First-principles data

We ran rVV10 on a nanosheet of Bi3SbS2Te4 (space group No. 6) (1 ML) and found that its theoretical smallest direct gap is 0.927 eV.
When the Ga5NPAs3(010) surface (space group No. 8) (3.8 Å slab) is calculated with HSEsol, the theoretical smallest direct gap is 2.792 eV.
When the (11-20) face of rubidium scandium sulfide RbScS2 (space group No. 166) (5.7 Å slab) is calculated with HISS, the theoretical smallest direct gap is 3.138 eV.
We ran HISS on the (001) surface of KAuS3 (space group C2/c) (10.3 Å film) and found that its theoretical smallest direct gap is 3.598 eV.
We ran HISS on Rb3AuSn4 (space group Pmmn) and found that its theoretical smallest direct gap is 1.318 eV.
We ran HSE on the (100) face of potassium sodium niobium selenide K2NaNbSe4 (space group No. 121) (12.0 Å slab) and found that its theoretical smallest direct gap is 2.466 eV.
We ran HISS on the (100) face of strontium zinc phosphide SrZn2P2 (space group No. 139) (11.7 Å slab) and found that its theoretical smallest direct gap is 0.797 eV. As measured, bulk SrZn2P2 (P-3m1) has a smallest direct gap of 1.89 eV (powder, diffuse reflectance).
When the (010) surface of CuInSTe (space group Cc) (4.1 Å film) is calculated with GGA-PBEsol, the theoretical smallest direct gap is 1.278 eV.
We ran GGA-PBEsol on the (11-20) surface of Cs2Y2S3Te (space group P3m1) (4.1 Å film) and found that its theoretical smallest direct gap is 2.367 eV.
When NaSO2 (space group No. 13) is calculated with HSE, the theoretical smallest direct gap is 3.539 eV.
We ran r²SCAN+D3(BJ) on a nanosheet of ordered MgBr0.5I1.5 (space group No. 6) (1 ML) and found that its theoretical smallest direct gap is 4.349 eV.
When the (001) surface of BaAs3 (space group P21/c) (8.5 Å film) is calculated with HSE, the theoretical smallest direct gap is 0.900 eV.